{"compound": "BaSrCrTaO6", "space_group": "#216", "system": "at p = 8 GPa", "method": "HSE12", "remark": "not the ground state", "volume [Å³ per atom]": 12.1}
{"compound": "Pb2SeTe", "space_group": "#166", "system": "(0001)-plane biaxial strain: +3%", "method": "DFT (PBEsol)", "calculated band gap [eV]": 0.15, "experimental value": "unstrained PbSe0.5Te0.5 (alloy, Fm-3m): band gap 0.3 eV (300 K, optical gap)"}
{"compound": "Ga7AlAs7Bi", "space_group": "#160", "method": "DFT (PBEsol)", "remark": "without LO-TO splitting", "highest zone-center phonon frequency [cm⁻¹]": 364}
{"compound": "Cr2CoAl3 intermetallic", "space_group": "#123", "method": "r2SCAN meta-GGA", "remark": "not the ground state", "net magnetic moment [μB per atom]": 1.06}
{"compound": "rubidium lithium zirconium fluoride RbLiZrF6", "space_group": "#149", "system": "in the RbLiTiF6 lattice", "method": "GW (G0W0@PBEsol)", "calculated band gap [eV]": 11.10}
{"compound": "ScAuAg intermetallic", "space_group": "#107", "method": "BEEF-vdW", "volume [Å³ per atom]": 19.3}
{"compound": "indium aluminum arsenide In4AlAs5", "space_group": "#82", "system": "in the In4AlP5 lattice", "method": "DD-r2SCANH", "calculated band gap [eV]": 1.64}
{"compound": "MgRuGa intermetallic", "space_group": "#47", "method": "MACE-MPA-0 (machine-learned potential)", "bulk modulus [GPa]": 98}
{"compound": "Mg2Sb2O7", "space_group": "#12", "method": "r2SCAN meta-GGA", "mean distance from the Sb site to its 4 nearest neighbours [Å]": 1.890}
{"compound": "yttrium scandium indium nitride Y2ScInN4", "space_group": "#65", "system": "at p = 2.5 GPa", "method": "DD-RSH-CAM", "calculated band gap [eV]": 1.92}
{"compound": "Ni2RhAl intermetallic", "space_group": "#123", "method": "DFT (PBEsol)", "remark": "without LO-TO splitting", "highest zone-center phonon frequency [cm⁻¹]": 338}
{"compound": "hafnium zirconium platinum sulfide HfZrPtS6", "space_group": "#156", "method": "r2SCAN+D3(BJ)", "mean electron effective mass [electron masses]": 0.65}
{"compound": "TaNbPd2 intermetallic", "space_group": "#123", "method": "r2SCAN+SOC", "volume [Å³ per atom]": 16.1}
{"compound": "InGaS2", "space_group": "C2/c", "method": "r2SCAN meta-GGA", "bulk modulus [GPa]": 22}
{"compound": "indium aluminum nitride InAl4N5", "space_group": "#160", "method": "HSE06 hybrid DFT", "calculated smallest direct gap [eV]": 2.520, "experimental value": "Al0.8In0.2N (alloy, P63mc): band gap 4.24 eV (film, along c, 300 K, spectroscopic ellipsometry)"}
{"compound": "Cu2HgSiSe2Te2", "space_group": "#5", "method": "PET-MAD-S 1.6 (machine-learned potential)", "shear modulus (Hill average) [GPa]": 23.18, "Young's modulus (Hill average) [GPa]": 61.26, "Poisson's ratio (Hill average)": 0.321, "longitudinal speed of sound in a polycrystal [km/s]": 3.729, "transverse speed of sound in a polycrystal [km/s]": 1.914, "elastic Debye temperature [K]": 217.7}
{"compound": "barium indium oxide BaIn2O4", "space_group": "#11", "method": "HISS+SOC", "remark": "doubtful", "hole mass (harmonic mean over directions) [m_e]": 1.394}
{"compound": "ZrIn3 intermetallic", "space_group": "#139", "system": "ε_biax = +2.4% in the (001) plane, all other strains zero", "method": "r2SCAN+D3(BJ)-ATM", "density of states within about 0.2 eV of the Fermi level [states/eV per atom]": 0.374, "mean Fermi velocity [10⁵ m/s]": 6.256, "energy relative to the unstrained cell [meV/atom]": 17.06, "mean in-plane stress, positive in tension [GPa]": 4.756}
{"compound": "zirconium platinum germanide ZrPtGe", "space_group": "#216", "method": "DFT (PBEsol)", "lowest optical phonon at the zone centre (negative if imaginary) [cm⁻¹]": 177.8, "mean electronic relative permittivity": 17.23, "long-wavelength refractive index (mean over directions)": 4.151, "birefringence (extraordinary less ordinary index)": 0.000}
{"compound": "InGa2P2As", "space_group": "#119", "method": "GFN1-xTB (tight binding)", "shear modulus (Hill average) [GPa]": 32.32, "Young's modulus (Hill average) [GPa]": 83.96, "elastic constant C11 [GPa]": 116.7, "elastic constant C12 [GPa]": 36.66, "elastic constant C13 [GPa]": 55.25, "elastic constant C33 [GPa]": 99.02}
{"compound": "BaGa2O4", "space_group": "P6322", "method": "DFT (PBEsol)", "mean electron effective mass [electron masses]": 0.35}
{"compound": "TaRh2Ga intermetallic", "space_group": "#139", "system": "in the HfRh2Ga lattice", "method": "r2SCAN meta-GGA", "density of states within about 0.2 eV of the Fermi level [states/eV per atom]": 0.604, "mean Fermi velocity [10⁵ m/s]": 2.919, "Drude plasma energy (along c) [eV]": 4.568, "resistivity times mean free path, ρλ (mean over directions) [10⁻¹⁶ Ω m²]": 17.35, "resistivity times mean free path, ρλ (along c) [10⁻¹⁶ Ω m²]": 11.27}
{"compound": "yttrium lutetium copper telluride YLuCu2Te4", "space_group": "#10", "method": "r2SCAN meta-GGA", "mean distance from the Lu site to its 6 nearest neighbours [Å]": 3.049}
{"compound": "copper cobalt hafnium selenide Cu2CoHfSe4", "space_group": "#121", "method": "DFT (PBEsol)", "formation energy [eV per atom]": -0.37}